Simulation summary

At the DFT (LDA) level, the (100) surface of Co2GeSi (P21) (8.9 Å film) shows a work function of 4.65 eV.
At the DFT (LDA) level, a (111)-oriented surface of cubic cerium hexaboride (CeB₆) (No. 221) (4.7 Å film) shows a work function of 4.32 eV. Experimentally, the (111) surface of CeB6 (Pm-3m) has a work function of 2.71 eV (single crystal, (111) face, thermionic emission).
At the DFT-PBE level, the (010) surface of HfTiSi4 (Amm2) (5.4 Å film) shows a work function of 4.49 eV.
According to DFT (r2SCAN), Ge substituting for In (site 2 of 3) in a sheet of In5GaS6 (1 in 15) (remark: doubtful) has a work function of 4.53 eV.
At the DFT-PBE level, the (010) surface of TaWMo (Fmm2) (6.9 Å film) shows a work function of 4.77 eV.
According to DFT (LDA), dhcp aluminum(0001) (11.8 Å film) has a work function of 4.40 eV. Experimentally, Al (Fm-3m) has a work function of 4.2 eV (average value).
At the DFT-PBE level, orthorhombic PbZnMnTi(110) (No. 25) (9.4 Å film) (remark: doubtful) shows a work function of 4.03 eV.
According to DFT (LDA), C11b niobium disilicide(001) (No. 139) (4.1 Å film) has a work function of 4.48 eV. Experiment gives NbSi2 (P6222) a work function of 4.18 eV (298 K).
According to DFT (LDA), a (112̄0)-oriented surface of hexagonal titanium monosulfide (TiS) (No. 187) (8.0 Å film) has a work function of 3.91 eV.
At the DFT-PBE level, hexagonal PtNi(112̄0) (No. 187) (6.8 Å film) shows a work function of 4.90 eV.
According to DFT-PBEsol, a thin film exposing the (100) face of NbSiAs (about 10 Å thick, with Ga for the outermost As) has a work function of 4.48 eV.
At the DFT-PBEsol level, body-centered cubic niobium(111) (12.3 Å film) shows a work function of 3.89 eV. When it is measured, the work function is 3.88 eV (bcc, single crystal, (111) face, thermionic emission).